{"formula": "NaCl-type HoP", "xc": "r2SCAN+rVV10", "volume [Å³/atom]": 22.1, "observed": "volume = 22.26 Å³/atom (diffraction)"}
{"formula": "Nd₃WO₆(BO₃)", "sg": "P6₃", "case": "ion: H, by: interstitial, directions: 3", "xc": "a learned potential (on structures that it relaxed and DFT didn't)", "ML-potential 3D percolation barrier for interstitial H migration [eV]": 0.984}
{"formula": "EuOBr", "sg": "P4/nmm", "xc": "r2SCAN+rVV10", "E_exf [meV/Å²]": 19.4, "exfoliation energy excluding the vdW contribution [meV/Å²]": 4}
{"formula": "Pt₃Rh₂Se₁₀", "sg": "P-3m1", "xc": "r2SCAN+rVV10", "formation energy [eV per atom]": -0.45}
{"formula": "SrAl5", "sg": "P6/mmm", "case": "(20-21) surface", "xc": "r2SCAN+rVV10", "surface energy per unit area [J m⁻²]": 0.95}
{"formula": "BeZnGe₂As₄", "sg": "I-4", "xc": "r²SCAN", "modulus of rigidity [GPa]": 51, "Young's modulus E [GPa]": 123}
{"formula": "Sr₄CaMg₄Co₃(PO₄)₈", "sg": "P1", "xc": "r2SCAN+U", "modulus of rigidity [GPa]": 41, "Young's modulus E [GPa]": 107}
{"formula": "BaTi₂O₅", "sg": "C2", "xc": "r²SCAN", "formation energy [eV per atom]": -3.39}
{"formula": "NaBiF₆", "sg": "R-3", "xc": "r2SCAN+rVV10", "calculated density [g/cm³]": 4.88, "ΔE vs. competing phases [meV atom⁻¹]": -69, "cohesive energy [eV per atom]": 3.49}
{"formula": "Fe₄Pt", "sg": "I4/m", "xc": "r²SCAN", "magnetic moment [μ_B/atom]": 2.38}
{"formula": "Mg2CdZn2Se5", "sg": "Imm2", "case": "neutral Se vacancy, Se-rich", "xc": "r2SCAN+rVV10", "formation energy [eV]": 3.15}
{"formula": "Sc3ZrO", "sg": "Cm", "xc": "r²SCAN", "bulk modulus B [GPa]": 90}
{"formula": "Ba₄InI₃", "sg": "P2/c", "xc": "r2SCAN+rVV10", "bulk modulus B [GPa]": 18}
{"formula": "Sc₅Zr₃N₈", "sg": "R-3m", "xc": "PBEsol", "modulus of rigidity [GPa]": 176, "Young's modulus E [GPa]": 422}
{"formula": "GdRh", "sg": "Pm-3m", "xc": "r²SCAN", "magnetic moment [μ_B/atom]": 3.48, "observed": "GdRh (phase not stated): saturation moment per atom = 3.3 μB (4.2 K)"}
{"formula": "Sr2MnSi2O7", "sg": "P-421m", "xc": "r²SCAN", "calculated density [g/cm³]": 3.88, "ΔE vs. competing phases [meV atom⁻¹]": -9, "cohesive energy [eV per atom]": 6.06}
{"formula": "NaGdI₄(010) slab", "sg": "P2/c", "xc": "r²SCAN", "surface energy per unit area [J m⁻²]": 0.11}
{"formula": "YCo₂Ge₂", "sg": "I4/mmm", "case": "spin-unpolarized", "xc": "r²SCAN", "calculated density [g/cm³]": 7.53, "density of states at the Fermi energy [per eV per atom]": 0.467}
{"formula": "FeB-type HfSi(211) slab", "sg": "Pnma", "case": "slab: large", "xc": "RPBE", "RPBE-calculated hydrogen adsorption energy ΔE_H* [eV]": -0.84}
{"formula": "Hf₃TaAl₂C₂", "sg": "P3m1", "xc": "r²SCAN", "bulk modulus B [GPa]": 159}
{"formula": "ordered BaHf₀.₁₂₅Zr₀.₈₇₅O₃", "sg": "I4/mmm", "xc": "r²SCAN", "magnetic moment [μ_B/atom]": 0.00}
{"formula": "Pb₅Bi₃(001) slab", "sg": "I4/mcm", "xc": "r2SCAN+rVV10", "surface energy per unit area [J m⁻²]": 0.49}
{"formula": "MgHg3Te4", "sg": "P-43m", "xc": "SCAN", "volume [Å³/atom]": 34.0}
{"formula": "zinc blende CoO", "xc": "r2SCAN+U", "calculated density [g/cm³]": 5.25, "ΔE vs. competing phases [meV atom⁻¹]": -69, "observed": "CoO (Fm-3m): density = 6.438 g/cm³ (298 K)"}
{"formula": "LaRh₂Sb₂", "sg": "P4/nmm", "xc": "r²SCAN", "formation energy [eV per atom]": -0.94}
{"formula": "TiGeO₄", "sg": "Cmmm", "xc": "r2SCAN (on a learned potential's structures, which DFT didn't relax again where its forces were small, with any size correction from that potential's own relaxations)", "remark": "here with no correction for the supercell's size", "O vacancy migration barrier along the lowest-energy path [eV]": 1.32}
{"formula": "ScZr2N3", "sg": "Immm", "case": "(103) surface", "xc": "r²SCAN", "remark": "on (103), next to N and Zr", "dissociation barrier of adsorbed H₂ (r2SCAN) [eV]": 0.65, "r²SCAN barrier height E_b for dissociative chemisorption of gaseous H₂ [eV]": 0.541, "DFT-r2SCAN energy of side-by-side H₂ dissociation products [eV]": 0.30, "transition-state (TS) energy for H₂ splitting at the r2SCAN level [eV]": 0.54}
{"formula": "SiSe₂", "sg": "Fdd2", "xc": "HSE06", "theoretical energy band gap [eV]": 3.13, "observed": "SiSe2 (phase not stated): band gap = 2.4 eV"}
{"formula": "Sc₆CoNi₂", "sg": "Immm", "xc": "r²SCAN", "maximum local moment m_max [μB]": 1.36, "volume magnetization μ_0M [T]": 0.00, "absolute spin polarisation at the Fermi level [%]": 0.00, "E(lowest non-FM order) − E(FM) [meV per magnetic atom]": -24}
{"formula": "ordered Mg₀.₅Hg₀.₅S", "sg": "I-42d", "xc": "r2SCAN+rVV10", "volume [Å³/atom]": 23.9}
{"formula": "zinc-blende CdTe", "sg": "F-43m", "case": "no spin", "xc": "r2SCAN+rVV10", "volume [Å³/atom]": 34.6, "observed": "CdTe (F-43m): volume = 34.01 Å³/atom (diffraction)"}
{"formula": "Cs₂₄Pr₇YO₂₄", "sg": "Cm", "xc": "r2SCAN0", "formation energy [eV per atom]": -1.95}